We ran DFT-r2SCAN on MgCdS2 in R-3m and found that its ΔE_f is -1.18 eV atom⁻¹.
When trigonal InGaN2 in P3m1 is calculated with DFT-PBEsol, the calculated energy gap is 0.17 eV. Measurements on In0.5Ga0.5N (alloy, wurtzite, P63mc) find a band gap of 1.75 eV (film, 295 K, optical absorption).